DFT results

| Formula | Space group | System | experiment | Method | Remark | Result |
|---|---|---|---|---|---|---|
| Au$_3$Pd$_2$Ba$_8$ | No. 12 | - | - | r2SCAN+rVV10 | - | elongation of the equilibrium morphology 1.06; flatness of the crystal's equilibrium form 1.29; Wulff area ratio A$_{hkl}$/A$_{total}$ for the dominant form 26 %; weighted surface energy of the Wulff shape 0.46 J m⁻²; nanoparticle formation energy (size 5 nm) -0.356 eV per atom; sphericity of the Wulff shape 0.90 |
| IrTh | No. 63 | - | - | DFT (r2SCAN) | - | mass per unit volume 15.02 g cm⁻³; energy above the lowest-energy combination of other phases -181 meV atom⁻¹; cohesive energy 7.62 eV per atom; N(E$_F$) 0.59 per eV per atom |
| ScYN$_2$ | No. 33 | - | - | DFT (r2SCAN) | - | computed band gap 1.13 eV |
| InPd$_2$Li$_2$ | No. 166 | - | - | r2SCAN+rVV10 | - | G 21 GPa; Young modulus 57 GPa |
| VTi$_3$O$_6$ | No. 148 | element: H | - | the filling of voids (a learned potential's choice of filling) | - | number of H atoms inserted per formula unit 3 |
| NbSbO4 | Pnna | - | NbSbO4 (Pna21): band gap 3.1 eV (powder, diffuse reflectance) | hybrid DFT (HSE06) | - | computed lowest direct bandgap 3.75 eV; computed fundamental gap including spin–orbit effects 3.55 eV |
| fcc La | No. 225 | - | volume 37.03 Å³/atom (diffraction) | r2SCAN+rVV10 | - | atomic volume 35.6 Å3/atom |
| TaTiN$_2$ | No. 8 | - | - | DFT (r2SCAN) | - | formation energy -1.55 eV per atom |
| RePTe | No. 31 | - | - | r2SCANh | - | magnetic moment 0.00 μB per atom |
| GaCu$_2$Ca$_2$ | No. 71 | - | - | DFT (r2SCAN) | - | bulk elastic modulus 55 GPa |
| Al$_2$Pt$_6$MnCa(001) | No. 139 | - | - | DFT (r2SCAN) | - | work function φ 2.43 eV |
| LaThNiCuSi2 | P3m1 | - | - | DFT (r2SCAN) | - | mean E$_{vac}$ for a set of vacancies 2.16 eV |
| Fe$_2$HgO$_4$(111) | No. 227 | - | - | r2SCAN+rVV10 | a learned potential puts a cut that couldn't be used 0.24 J/m² lower | semilocal IP 5.43 eV; χ (semilocal DFT) 4.52 eV |
| TiTh$_4$N$_5$ | No. 71 | - | - | DFT (r2SCAN) | - | mass per unit volume 10.83 g cm⁻³; energy above the lowest-energy combination of other phases 46 meV atom⁻¹; cohesive energy 6.96 eV per atom; N(E$_F$) 0.42 per eV per atom |
| TcP$_2$O$_6$ | No. 15 | - | - | DFT (r2SCAN) | - | formation energy -1.96 eV per atom |
| Zr$_4$BN(100) | No. 91 | - | - | DFT (r2SCAN) | - | γ$_{surf}$ 2.21 J m⁻² |
| Mg$_4$CaLi$_4$ | No. 139 | - | - | DFT (r2SCAN) | - | atomic volume 23.2 Å3/atom |
| Pb$_2$Ra$_3$O$_3$ | No. 129 | - | - | r2SCAN+rVV10 | - | computed band gap 0.00 eV |
| Cu$_2$Ta$_2$Hf$_2$Ge$_2$Si$_4$SeS | No. 99 | - | - | DFT (r2SCAN) | - | elongation of the equilibrium morphology 1; flatness of the crystal's equilibrium form 5.44; Wulff area ratio A$_{hkl}$/A$_{total}$ for the dominant form 73 %; weighted surface energy of the Wulff shape 0.63 J m⁻²; nanoparticle formation energy (size 5 nm) -0.526 eV per atom; sphericity of the Wulff shape 0.60 |
| Mg2TiSnO6 | R3 | - | - | DFT (r2SCAN) | - | magnetic moment 0.00 μB per atom |
| Nb$_2$SnInS$_4$ | No. 156 | - | - | DFT (r2SCAN) | - | mass per unit volume 5.32 g cm⁻³; energy above the lowest-energy combination of other phases 81 meV atom⁻¹; cohesive energy 4.74 eV per atom; N(E$_F$) 0.45 per eV per atom |
| Ga$_2$CuSr$_2$As$_3$ | No. 187 | - | - | r2SCAN+rVV10 | - | G 44 GPa; Young modulus 107 GPa |
| Na$_9$O$_7$P | No. 115 | - | - | DFT (PBEsol) | - | magnetic moment 0.00 μB per atom |
| Zr$_2$HfSe$_2$ | No. 139 | - | - | r2SCAN+rVV10 | - | magnetic moment 0.00 μB per atom |